Formula & Space group & Method & V/N [Å³/atom] & lab value \\
\hline
Ba4O6Pt & R-3c & r²SCAN0 & 17.2 & volume 17.26 Å³/atom (diffraction) \\
LaRuSi & P4/nmm & r²SCAN+rVV10 & 21.2 & volume 20.92 Å³/atom (diffraction) \\
HfIn2S3 & P2_1/m & HSE06 & 26.1 & - \\
InAl2N3 & Cmc21 & HSE06 & 11.8 & - \\
MgFe2PdO6 & R3 & r2SCAN & 10.3 & - \\
ordered Mg0.25Zn0.75O & Pmn2_1 & r²SCAN+rVV10 & 11.7 & - \\
gamma-Ca2O4Si & - & PBE0 & 13.8 & volume 14.02 Å³/atom (diffraction) \\
BiP5 & P2_1/m & r2SCAN & 22.2 & - \\